ordered Cd0.5Hg0.5Te in P-4m2 was studied in RPBE, where its elastic stiffness coefficient c44 equals 13.24 GPa, its Hill-averaged Poisson ratio equals 0.332, its longitudinal acoustic velocity (polycrystalline average) equals 2.591 km/s, its shear sound speed (polycrystalline) equals 1.300 km/s and its Debye temperature (elastic) equals 128.8 K.
Within MACE-MPA-0+D3(BJ) (machine-learned potential), AlB5N4P2 in Amm2 is found to have an average volume per atom of 11.4 Å³ per atom.
AsBi7Te4 in P3m1 was studied in GFN1-xTB (tight binding) (remark: without LO-TO splitting), where its highest optical phonon frequency at Γ equals 185 cm^-1.
O6Pt3Te in R3 was studied in CHGNet 0.3.0 (machine-learned potential) (remark: doubtful: it relaxed to a cell whose proportions differ from the given one's by over 8%), where its bulk modulus K equals 41 GPa.
Within SevenNet-l3i5 (machine-learned potential), gamma′-CFe4 in Pm-3m (uniaxial [111] strain of -1.5%) is found to have an average volume per atom of 10.7 Å³ per atom.
NbV3O8 in Cmmm was studied in DFT (PBE), where its density of states N(E) averaged over approximately EF ± 0.4 eV equals 0.451 states/eV per atom, its spin polarization near the Fermi level equals 92.09 % and its largest atomic spin magnetic moment equals 1.068 Bohr magnetons.
Within MS2, 3C-AlN is found to have an average volume per atom of 10.5 Å³ per atom. As measured, AlN (P63mc) has a volume of 10.43 Å³/atom (diffraction).
Within DFT (PBEsol), Co3Cu3Sn2 in Pmm2 (uniaxial [100] strain of +2.4%, laterally clamped) is found to have a mean nearest-neighbour (NN) spacing of 2.534 Å, a shortest center-to-vertex distance in the Cu coordination polyhedron of 2.479 Å and a maximum distance from Cu to its first-shell neighbors of 2.858 Å.
CoCr3O6 in Pc was studied in PBE+U, where its heat of formation equals -2.07 eV atom⁻¹.
Ag2La2O10V3 in I4/mmm was studied in PBE+U, where its average volume per atom equals 12.5 Å³ per atom.
Within DFT (PBE), BLaPt2 in P6222 (ε_biax = +1.5% in the (0001) plane) is found to have a cell parameter a of 5.647 Å, a cell parameter along the c axis of 7.846 Å, a crystallographic density Dx of 12.41 g/cm^3, a mean nearest-neighbour (NN) spacing of 2.387 Å, a shortest center-to-vertex distance in the La coordination polyhedron of 3.112 Å and a maximum distance from La to its first-shell neighbors of 3.392 Å. In the lab, unstrained BLaPt2 (P6222) shows a = 5.522, c = 7.898 Å (diffraction).
Within r2SCAN meta-GGA, a freestanding sheet of As5BiSe2Te7 (same cell size and shape as BiSb5Se2Te7) is found to have a valence band maximum below the vacuum level of 5.47 eV.
ordered Hf0.5Ti0.5O2 in I41md (ε_biax = +1.5% in the (001) plane) was studied in DFT (PBE), where its effective mass of electrons equals 1.41 mₑ.
HfNbRe2 in C2/m was studied in DFT (PBE), where its density of states N(E) averaged over approximately EF ± 0.2 eV equals 0.539 states/eV per atom and its ⟨vF⟩ equals 5.996 10⁵ m/s.
Within DFT (PBE), a freestanding sheet of ordered W0.5Mo0.5Te2 (under an in-plane biaxial strain of -1%) is found to have a density of states N(E) averaged over approximately EF ± 0.2 eV of 0.180 states/eV per atom, an energy relative to the unstrained structure of 2.840 meV/atom and a mean normal membrane stress (tension positive) of -1.250 N/m.
Within DFT (PBE), Si2TaV in Pmmm (external pressure of 20 GPa) is found to have a density of states N(E) averaged over approximately EF ± 0.2 eV of 0.581 states/eV per atom.
Within DFT (PBEsol), InGa3Al2Sb6 in Cm is found to have a heat of formation of -0.09 eV atom⁻¹.
MgAg in Pm-3m (on the lattice of YAg) was studied in PET-OMat-S (machine-learned potential) (remark: without LO-TO splitting), where its highest optical phonon frequency at Γ equals 91 cm^-1.
ordered AlP0.25Sb0.5As0.25 in Pmm2 was studied in B3LYP, where its calculated VBM–CBM gap equals 1.93 eV.
Within DFT (PBE), colquiriite-type CaF6GaLi is found to have a lowest q = 0 optical phonon frequency ν_opt (minus sign if imaginary) of 86.84 cm^-1, an average ε∞ of 2.148, a long-wavelength refractive index n∞ averaged over polarisation directions of 1.466 and an extraordinary minus ordinary refractive index of -0.004.
fluorite-type CoSi2 in Fm-3m (at 6 GPa) was studied in SCAN (remark: without LO-TO splitting), where its highest optical phonon frequency at Γ equals 366 cm^-1.
Within DFT (PBEsol), B2 TaRu in Pm-3m is found to have a cell parameter a of 3.141 Å, a crystallographic density Dx of 15.11 g/cm^3 and a mean nearest-neighbour (NN) spacing of 2.720 Å. As measured, it has a = 3.187 Å (diffraction). As measured, TaRu (L1_0, P4/mmm) has a density of 14.83 g/cm³.
Within rigid-ion Morse (force field), Mg2O3Zn in P-3m1 (uniaxial [0001] strain of +1.6%) is found to have an energy relative to the unstrained structure of 2.064 meV/atom and a stress along the uniaxial loading direction (positive for tension) of 4.446 GPa.
Zn6SeTe5 in P3m1 (+1% uniaxial strain along [1-100]) was studied in Stillinger-Weber (force field), where its energy relative to the unstrained structure equals 0.521 meV/atom and its stress along the uniaxial loading direction (positive for tension) equals 0.602 GPa.
A sheet of Bi2Te3 was studied in LDA (VWN), where its calculated Eg (direct) equals 1.122 eV.
Within r2SCAN+D3(BJ), Al4PN3 in P-43m is found to have a lowest q = 0 optical phonon frequency ν_opt (minus sign if imaginary) of 252.9 cm^-1.
Within r2SCAN meta-GGA, Ge4Ni7PdSi4 in Pm is found to have a cell parameter a of 5.310 Å, a unit-cell parameter b of 6.778 Å, a cell parameter along the c axis of 5.772 Å, a crystallographic density Dx of 7.355 g/cm^3, a mean nearest-neighbour (NN) spacing of 2.304 Å and a β (conventional cell) of 90.15 deg.
N2PbSi in P3m1 (ε_biax = -1% in the (0001) plane) was studied in PBE+D3(BJ), where its average volume per atom equals 14.7 Å³ per atom.
GeMg3O4 in Cm was studied in rev-vdW-DF2, where its calculated VBM–CBM gap equals 2.09 eV.
CMoNTi in P3m1 (ε_biax = -2.4% in the (10-10) plane) was studied in PET-OMAD-S (machine-learned potential), where its average volume per atom equals 9.7 Å³ per atom.
AsClGa2 in Pmn21 (ε_biax = +1% in the (001) plane) was studied in PET-MAD-S 1.6 (machine-learned potential) (remark: without LO-TO splitting), where its highest optical phonon frequency at Γ equals 293 cm^-1.
ordered Ba0.5Sr0.5ZrO3 in Amm2 (ε_biax = -1.5% in the (010) plane) was studied in PET-OMat-S (machine-learned potential), where its average volume per atom equals 14.6 Å³ per atom.